Simulation summary

compound & space group & system & functional & remark & V/N [Å³ per atom] & measured \\
\hline
2H-SiC & P63mc & - & EDIP (force field) & - & 10 & volume 10.34 Å³/atom (diffraction) \\
tetragonal Co4Fe2GePb & P4/mmm, no. 123 & - & PBEsol & - & 12 & - \\
zinc blende CdS & F-43m, no. 216 & at a pressure of 3 GPa & PET-MAD-S 1.6 (machine-learned potential) & - & 24 & CdS (F-43m) at ambient pressure: volume 24.81 Å³/atom (diffraction) \\
orthorhombic B2CrW & Amm2, no. 38 & (100) plane strained biaxially by +2.4% & LDA & - & 9 & - \\
cubic Ag & Fm-3m, no. 225 & at a pressure of 4 GPa & PBE & - & 17 & Ag (Fm-3m) at ambient pressure: volume 17.05 Å³/atom (293 K, diffraction) \\
trigonal F5Li2OSb & P3_1, no. 144 & (0001) plane strained biaxially by +1.6% & MACE-MPA-0 (machine-learned potential) & - & 12 & - \\
orthorhombic NiSi4Ti & Amm2, no. 38 & at a pressure of 4 GPa & WC & - & 13 & - \\
rhombohedral Ge4N8SiSn & R3m, no. 160 & - & PBE & - & 11 & - \\
Li2Sn2O5 & Ccc2 & +1.5% uniaxial strain along [010] & PBEsol & - & 15 & - \\
CsBa & C2/m & +1% uniaxial strain along [010] & PET-MAD-S 1.6 (machine-learned potential) & - & 86 & - \\
tetragonal BiGeSbTe4 & I-4m2, no. 119 & - & LDA & - & 31 & - \\
monoclinic Ge2O8SiSn & C2/m, no. 12 & (001) plane strained biaxially by -1.5% & MACE-MPA-0 (machine-learned potential) & - & 10 & - \\
monoclinic NbSnTe8Zr2 & P2/m, no. 10 & - & MACE-MPA-0 (machine-learned potential) & doubtful: it relaxed to a cell whose proportions differ from the given one's by over 8% & 33 & - \\
trigonal GaN2Sc & P3m1, no. 156 & - & PBEsol & - & 13 & - \\
fcc Pd & - & - & PET-OMat-S (machine-learned potential) & - & 15 & volume 14.71 Å³/atom (diffraction) \\
tetragonal Co7Mn & P4/mmm, no. 123 & (001) plane strained biaxially by +3% & PBEsol & - & 11 & - \\